Calculated properties

When C11b tungsten silicide (-1.5% biaxial strain in the (100) plane) is calculated with PET-OMat-S (machine-learned potential), the lowest Γ-point phonon frequency excluding acoustic modes (imaginary reported as negative) is 259.9 1/cm.

We ran DFT-PBE on tetragonal CuIn₄ (I4/mmm) (+2% uniaxial strain along [001]) and found that its average Poisson strain is -0.709 %.

When Y4Sb2Te3 (P-43m) is calculated with r2SCAN+rVV10 (remark: doubtful: it includes the strain energy of another functional's geometry), the formation energy is -0.93 eV/atom.

We ran PBE+D3(BJ) on trigonal AlBP₂ (P3̄m1) (at 1.5 GPa) and found that its dilatation ΔV/V is -1.540 %.

We ran PBE+U on monoclinic Li₄Ti₃Mn₅O₁₆ (Cm) and found that its cell volume per atom is 10.5 Å³/atom.

When trigonal ordered Mg₀.₂₅Cd₀.₃₇₅Zn₀.₃₇₅O (P3m1) (+1.2% uniaxial strain along [0001]) is calculated with DFT-PBEsol (remark: doubtful: the gap is so narrow that the bands may be inverted), the hole eff. mass (directional harmonic avg.) is 0.540 m_0.

When a two-dimensional structure of SnSSe (on the lattice of MoSSe) is calculated with DFT-PBEsol, the average DOS within approximately ±0.2 eV of the Fermi level is 0.621 states/eV per atom.

Experiment gives unstrained Hf5CuSn3 (P63/mcm) a = 8.51 Å (X-ray powder diffraction). When hexagonal Hf₅CuSn₃ (P6₃/mcm) (+2.4% uniaxial strain along [0001]) is calculated with DFT-PBEsol, the lattice parameter a is 8.438 angstrom, the cell length c is 5.883 angstrom, the crystal density is 12.01 g/cm^3, the average nearest-neighbour interatomic distance is 2.798 angstrom, the minimum distance from Hf to its nearest neighbors is 2.656 angstrom and the first-shell Hf bond distance (max.) is 3.126 angstrom.

When orthorhombic YSc₂In₂N₅ (Immm) (+1.6% biaxial strain in the (001) plane) is calculated with DFT-r2SCAN, the ε(0) is 60.9.

We ran PET-OMat-S (machine-learned potential) on tetragonal AuIn (P4/mmm) (started as Cmmm) and found that its elastic stiffness coefficient c44 is 0.82 GPa, its energy per atom referenced to the P4/mmm structure is 0.69 meV/atom, its Hill-averaged Poisson ratio is 0.470, its longitudinal sound velocity vl (polycrystalline) is 2.401 km s⁻¹, its vt (polycrystal) is 0.574 km s⁻¹ and its Debye temperature (elastic) is 70.33 K.

We ran DFT-PBEsol on tetragonal IrCu₂ (I4/mmm) (-1% biaxial strain in the (110) plane) and found that its average DOS within approximately ±0.2 eV of the Fermi level is 0.903 states/eV per atom, its average vF is 3.729 10⁵ m/s and its energy relative to the unstrained structure is 2.596 meV/atom.

When rhombohedral Mg₃Ag₄In (R3̄m) is calculated with DFT-PBEsol, the calculated bandgap is 0.00 eV.

When Sr2InTaO6 (C2/m) is measured, the volume is 13.61 Å³/atom (diffraction). When monoclinic Sr₂InTaO₆ (C2/m) is calculated with MACE-MPA-0 (machine-learned potential), the cell volume per atom is 13.9 Å³/atom.

We ran PBE+D3 on tetragonal K₅NBr₂ (P4/mmm) (remark: doubtful) and found that its average DOS within approximately ±0.2 eV of the Fermi level is 0.197 states/eV per atom.

When orthorhombic ordered Sn₀.₅Si₀.₅ (Pmma) (-3% biaxial strain in the (010) plane) is calculated with MACE-MPA-0 (machine-learned potential), the energy relative to the unstrained structure is 12.50 meV/atom and the mean biaxial stress (tension positive) is -2.571 GPa.

We ran DFT-r2SCAN on trigonal MnCoNi (P3m1) (-3% biaxial strain in the (0001) plane) and found that its average DOS within approximately ±0.2 eV of the Fermi level is 1.213 states/eV per atom, its average vF is 2.590 10⁵ m/s, its spin polarisation near the Fermi level is -25.67 % and its maximum atom-resolved spin moment is 2.149 Bohr magnetons.

We ran PBE+D3(BJ) on InSbSe2Te (R3m) (+1% biaxial strain in the (0001) plane) and found that its calculated bandgap is 0.16 eV.

We ran PET-OMat-S (machine-learned potential) on orthorhombic ordered Cd₀.₄Hg₀.₆Se₀.₄Te₀.₆ (Imm2) (+1.5% biaxial strain in the (001) plane) and found that its energy relative to the unstrained structure is 1.689 meV/atom and its mean biaxial stress (tension positive) is 0.515 GPa.

We ran PET-OMat-S (machine-learned potential) on α-cristobalite germanium oxide (+1.2% biaxial strain in the (001) plane) and found that its lowest Γ-point phonon frequency excluding acoustic modes (imaginary reported as negative) is 51.08 1/cm.

When GaAl2Sb3 (P3m1) (at 2 GPa) is calculated with PET-OMat-S (machine-learned potential), the lowest Γ-point phonon frequency excluding acoustic modes (imaginary reported as negative) is 40.58 1/cm.

We ran DFT-PBEsol on monoclinic ordered Zr₀.₅Ti₀.₅Si₀.₅Ge₀.₅ (Pm) (-1.5% biaxial strain in the (001) plane) and found that its calculated bandgap is 0.00 eV.

When trigonal ordered Ga₀.₅Al₀.₅N (P3m1) (-1.6% biaxial strain in the (11-20) plane) is calculated with DFT-PBE, the cell volume per atom is 11.0 Å³/atom.

When cubic KCaHfNbO₆ (F4̄3m) is calculated with DFT-PBEsol, the CBM effective mass is 0.48 m_0.

Measurements on In3AlP4 (alloy, P63mc) find a band gap of 2.05 eV (nanostructure, 300 K, cathodoluminescence). We ran DFT-r2SCAN on In3AlP4 (Pm) (on the lattice of In3AlAs4) and found that its calculated smallest valence-to-conduction band gap at the same k-point is 0.972 eV.